1. coesite (silicon dioxide), Zn_Si (site 1 of 2), 1 of 8 replaced: GGA-PBEsol computed widest gap in the density of states around E_F 4.745 eV, computed gap between the highest occupied and lowest unoccupied levels 0.000 eV; vs expt.: undoped SiO2 (quartz, P3121): band gap 9.0 eV (approximate)
2. RaSrBr4 (R-3m, rhombohedral), Sr_i^{0}, cell size N_atoms = 24: HSE (remark: doubtful: the moment doesn't fit the electron count, so bands are partly filled on this k-mesh) computed widest gap in the density of states around E_F 4.952 eV, computed gap between the highest occupied and lowest unoccupied levels 0.000 eV, net magnetic moment of the simulation cell (spin only) 1.75 Bohr magnetons, largest local spin magnetic moment μ_spin 0.251 Bohr magnetons
3. In2AlN3 (R3, rhombohedral), As_N (site 2 of 4), 1 of 24 replaced: DD-RSH-CAM computed widest gap in the density of states around E_F 1.374 eV, computed gap between the highest occupied and lowest unoccupied levels 1.374 eV
4. Sr2SnO4 (strontium orthostannate) (Cmce, orthorhombic), S_O (4-fold site), 1 of 16 replaced: GGA-PBEsol computed widest gap in the density of states around E_F 2.076 eV, computed gap between the highest occupied and lowest unoccupied levels 2.076 eV; vs expt.: undoped Sr2SnO4 (Cmce): optical gap 4.6 eV (roughly, at an unstated temperature, by optical absorption)
5. CuAuF5 (C2/c, monoclinic): GW (G0W0@r2SCAN) computed widest gap in the density of states around E_F 4.297 eV, computed gap between the highest occupied and lowest unoccupied levels 4.297 eV
6. Sc2Al3N5 (Imm2): DD-PBE0 computed widest gap in the density of states around E_F 4.162 eV, computed gap between the highest occupied and lowest unoccupied levels 4.162 eV
7. GaAl4As2Sb3 (I-4m2): HLE17 computed widest gap in the density of states around E_F 1.201 eV, computed gap between the highest occupied and lowest unoccupied levels 1.201 eV
8. Si2CN4 (Aea2): DD-r2SCANH computed widest gap in the density of states around E_F 7.233 eV, computed gap between the highest occupied and lowest unoccupied levels 7.233 eV
9. SiC (silicon carbide) (P3m1, trigonal), Ge_C (site 1 of 5), 1 of 35 replaced: DD-PBE0 computed widest gap in the density of states around E_F 2.350 eV, computed gap between the highest occupied and lowest unoccupied levels 2.350 eV; vs expt.: undoped SiC (6H): band gap 3.0 eV (approximate value)
10. γ-CuMoO4 (P-1): HSE computed widest gap in the density of states around E_F 3.053 eV, computed gap between the highest occupied and lowest unoccupied levels 3.053 eV, largest local spin magnetic moment μ_spin 0.775 Bohr magnetons
11. Zn2NBr (Pna21), O substituting for N, 1 in 8: HSE computed widest gap in the density of states around E_F 2.874 eV, computed gap between the highest occupied and lowest unoccupied levels 0.000 eV; vs expt.: undoped Zn2NBr (Pna21): band gap 3.28 eV
12. InAl2P2Sb (Cm), Se substituting for P (next to 2 Al and 2 In), 8.33% Se: GGA-PBEsol computed widest gap in the density of states around E_F 1.006 eV, computed gap between the highest occupied and lowest unoccupied levels 0.000 eV
13. BaRhBiO6 (P312, trigonal), Rh_i^{0}, cell size N_atoms = 27: r²SCAN computed widest gap in the density of states around E_F 0.904 eV, computed gap between the highest occupied and lowest unoccupied levels 0.000 eV
14. Ga3N2P (Imm2, orthorhombic), Si_P, 1 of 5 replaced: HSE computed widest gap in the density of states around E_F 1.637 eV, computed gap between the highest occupied and lowest unoccupied levels 0.000 eV
15. CrGaB2O6 (R-3, rhombohedral), N_O, 1 of 24 replaced: GGA-PBEsol (remark: doubtful) computed widest gap in the density of states around E_F 1.041 eV
16. Rb2CN2 (rubidium carbodiimide) (C2/m, monoclinic): r²SCAN computed widest gap in the density of states around E_F 3.462 eV, computed gap between the highest occupied and lowest unoccupied levels 3.462 eV